Calculated properties

hybrid DFT (HSE06) run on K5PtAuO2 (P4/mmm) finished: calculated direct gap E_g,dir = 0.821 eV
hybrid DFT (HSE06) run on hexagonal scandium fluoride (P6₃/mmc) finished: calculated direct gap E_g,dir = 7.554 eV
sX-LDA run on triclinic C₆H₁₆Al₂Cl₄N₂ (P1̄) finished: calculated direct gap E_g,dir = 6.610 eV
GW (G0W0 from PBE) run on monoclinic CuBiO₂ (P2₁/m) finished: calculated direct gap E_g,dir = 1.544 eV
MS2 run on gray selenium, uniaxial strain ε = +3% along [112̄0] finished: calculated direct gap E_g,dir = 1.425 eV; vs experiment: unstrained Se (P3221): smallest direct gap 1.95 eV (at an unstated temperature)
hybrid DFT (HSE06) run on PbZrO3 (R-3c), +4.5% shear strain between [1-100] and [0001] finished: calculated direct gap E_g,dir = 3.507 eV, median ħω of optical transitions = 7.732 eV, total energy per atom referenced to zero strain = 4.093 meV atom⁻¹, tangential stress = 2.744 GPa
DD-PBE0 run on tetragonal K₂CaBr₄ (I4/mmm), in the Rb₂CaBr₄ lattice finished: calculated direct gap E_g,dir = 6.867 eV
DFT (r2SCAN) run on rhombohedral Ag₆SbPTe₆ (R3m) finished: calculated direct gap E_g,dir = 0.849 eV